Calculated properties

[mBEEF] PtS6Se2Sn3 (#156) (remark: doubtful: it includes the strain energy of another functional's geometry): formation energy = -0.4 eV/atom
[PBEsol] CuPdTi2 (#123): volume = 15 Å³/atom
[r2SCAN+D3(BJ)] Pt2S2Se4Zr (#8): theoretical band gap = 0.8 eV
[r2SCAN] Cu2HgTiSSe3 (Cm), +4.5% shear strain between [001] and [010]: mean distance to the nearest neighbour = 2.369 Å, shortest distance from S to its first shell of neighbours = 2.259 Å, longest distance from S to its first shell of neighbours = 2.607 Å
[PBEsol] Ti5MoSi2 (P-4m2) (remark: doubtful): resistivity from phonons at 300 K (in the basal plane) = 100.3 μΩ cm, resistivity from phonons at 300 K (along c) = 138.0 μΩ cm, electron-phonon coupling constant λ = 1.073, electrons' mean free path at 300 K = 1.070 nm
[GW (G0W0 from HSE06)] Cu2Ga2Se3S (C2), at 2 GPa: theoretical smallest direct gap = 1.649 eV; vs observed: CuGaS0.5Se1.5 (alloy, I-42d) at ambient pressure: band gap 1.87 eV (experimental value quoted from Samanta)
[AM05] MgSc2Al (Fm-3m): volume = 21 Å³/atom
[SevenNet-0 (machine-learned potential)] HfTi2SiC4 (P3m1) (remark: doubtful: it relaxed to a cell whose proportions differ from the given one's by over 8%): bulk modulus = 171 GPa